Simulation summary

crystal & symmetry & case & method & computed lowest direct bandgap [eV] & experimental value \\
\hline
BaZnOS & Cmcm & +2.4% biaxial strain in the (100) plane & PBE0@PBE & 4.453 & - \\
Ge2GaSbTe5 & Cm & - & HSE06 hybrid DFT & 0.641 & - \\
hexagonal Li3Sb & P63/mmc & at 4.5 GPa & HSE06@PBE & 2.505 & Li3Sb (Fm-3m): smallest direct gap = 3.1 eV (film, optical) \\
rutile SnO2 & P4_2/mnm, #136 & - & r2SCAN meta-GGA & 1.743 & band gap = 3.5 eV (n-type electrode) \\
AlB2P3 & P3m1, #156 & - & HSE06@PBE & 2.277 & - \\
rock salt MgO & - & - & DFT (PBE) & 4.861 & band gap = 7.5 eV (cubic) \\
HfZrO4 & Pc, #7 & +2.25% biaxial strain in the (010) plane & HSE06@PBE & 5.896 & - \\
MgGeN2 & R3m, #160 & - & PBE+D3(BJ) & 0.191 & MgGeN2 (Pna21): band gap = 4.28 eV (film, optical transmittance) \\